Calculated properties

| crystal | space group | system | measured | method | result |
|---|---|---|---|---|---|
| stannite copper cadmium germanium selenide | - | - | band gap = 1.29 eV (300 K), density = 5.707 g/cm³ (stannite, 300 K, X-ray) | HSE06 hybrid DFT | calculated least direct gap 0.93 eV; density 5.57 g/cm³; energy above competing phases -14 meV/atom |
| NaNbN2 | R-3m | - | - | HSE06 hybrid DFT | calculated least direct gap 2.23 eV |
| WO3 (tungstia) | Cmcm | - | WO3 (P21/c): smallest direct gap = 3.5 eV (direct optical gap, photoelectrochemical) | HSE06 hybrid DFT | calculated least direct gap 2.76 eV |
| Ba2Mn2SbAsF2 | P4mm | - | - | HSE06 hybrid DFT | calculated least direct gap 1.46 eV |
| Li3FeF6 (trilithium hexafluoroferrate) | R-3 | - | - | HSE06 hybrid DFT | calculated least direct gap 5.44 eV; density 3.11 g/cm³ |
| Y2O2(O2) | P-3m1 | - | - | HSE06 hybrid DFT | calculated least direct gap 5.11 eV |
| NiTe2 | C2/c | no spin | - | r2SCAN+rVV10 | calculated least direct gap 0.40 eV |
| SnSe2 (stannic selenide) | P42/nmc | - | SnSe2 (CdI2 type, P-3m1): smallest direct gap = 1.62 eV (single crystal, 300 K, forbidden direct transitions, optical absorption edge); SnSe2 (trigonal, P-3m1): density = 6.01 g/cm³ | HSE06+D3 | calculated least direct gap 1.15 eV; density 5.48 g/cm³; energy above competing phases 74 meV/atom |